MnNiAl [P63/mmc] | r²SCAN+rVV10 | magnetization M 1.3 μB/atom
bridgmanite (MgSiO<sub>3</sub>) [Pnma], uniaxially strained by -0.75% along [100] | DFT-PBEsol | lattice constant a 4.907 Å | unit-cell edge length b 6.931 Å | c lattice constant 4.796 Å | density 4.088 g/cc | average nearest-neighbour interatomic distance 1.835 Å | shortest Si nearest-neighbour distance 1.781 Å [experimental value: MgSiO3 (Pnma): a = 4.931, b = 6.899, c = 4.778 Å (diffraction, on the paper's own axes); unstrained MgSiO3 (bridgmanite, GdFeO3-type perovskite, Pnma): density = 4.1 g/cm³]
NbReS<sub>2</sub>Te<sub>2</sub>, atomically thin sheet, in-plane strain: +2.4%, biaxial | SevenNet-0 (machine-learned potential) | E<sub>strain</sub> 8.441 meV/atom | mean in-plane stress (σ<sub>xx</sub> + σ<sub>yy</sub>)/2 (negative in compression) 1.597 N/m
Mo<sub>2</sub>NbS<sub>3</sub>Se<sub>3</sub>, atomically thin sheet, in-plane strain: +2%, biaxial | DFT-PBE | D(E) averaged from about 0.2 eV below to about 0.2 eV above E<sub>F</sub> 0.334 states/eV per atom | E<sub>strain</sub> 9.473 meV/atom | mean in-plane stress (σ<sub>xx</sub> + σ<sub>yy</sub>)/2 (negative in compression) 2.490 N/m
Tc2N [P63/mmc] | rVV10 | D(E) averaged from about 0.2 eV below to about 0.2 eV above E<sub>F</sub> 0.536 states/eV per atom
Sn<sub>4</sub>S<sub>2</sub>TeSe [Pm], under biaxial strain of +1.2% in the (001) plane | optB88-vdW (remark: doubtful: the k-points may have missed a band edge, or a crossing of bands) | electron band mass 0.37 m_e
ordered ZrI<sub>1.5</sub>Br<sub>1.5</sub> [Pm], 1 GPa | PBE+D3(BJ) | lattice constant a 6.661 Å | unit-cell edge length b 6.257 Å | c lattice constant 6.886 Å | density 5.257 g/cc | average nearest-neighbour interatomic distance 2.764 Å | shortest I nearest-neighbour distance 2.876 Å
Heusler ZrCu2Al [Fm-3m] | SCAN | heat of formation -0.5 eV atom⁻¹
3R-MoSSe, under biaxial strain of -2% in the (0001) plane | PBE+D3(BJ) | atomic volume 18 Å³ per atom
wurtzite AlN, at the lattice parameters of GaN | DFT-PBE | average nearest-neighbour interatomic distance 1.965 Å | mean Al-site bond distance (CN = 4) 1.971 Å
ordered Zr<sub>0.75</sub>Ti<sub>0.25</sub>O<sub>2</sub> [I-42m] | GW (G0W0@PBE) | calculated E<sub>gap</sub> 5.1 eV
GaH<sub>2</sub>F [P4/mmm] | DFT-r2SCAN | heat of formation -0.7 eV atom⁻¹